{"formula": "AlB2-type TaB2", "sg": "P6/mmm, #191", "xc": "PET-OMat-S (machine-learned potential)", "incompressibility [GPa]": 292, "measured": "bulk modulus = 336.3 GPa (AlB2-type hexagonal, powder, equation of state from high-pressure X-ray diffraction)"}
{"formula": "Zn2SeTe", "sg": "P3m1, #156", "xc": "SevenNet-l3i5 (machine-learned potential)", "incompressibility [GPa]": 50}
{"formula": "CoRh", "sg": "C2/m", "xc": "MACE-MPA-0 (machine-learned potential)", "incompressibility [GPa]": 220}
{"formula": "In6P5As", "sg": "P3m1", "xc": "GFN1-xTB (tight binding)", "incompressibility [GPa]": 65}
{"formula": "Mg5SeTe4", "sg": "R3m", "xc": "MACE-MPA-0 (machine-learned potential)", "incompressibility [GPa]": 39}
{"formula": "Na3Ag3O2I2", "sg": "P-4m2, #115", "xc": "DFT (PBEsol)", "incompressibility [GPa]": 46}
{"formula": "PtPd2NiSi4", "sg": "Pm, #6", "xc": "MACE-MPA-0 (machine-learned potential)", "incompressibility [GPa]": 156}
{"formula": "RuVO4", "sg": "P-421m", "xc": "SevenNet-l3i5 (machine-learned potential)", "remark": "doubtful: it relaxed to a cell whose proportions differ from the given one's by over 8%", "incompressibility [GPa]": 208}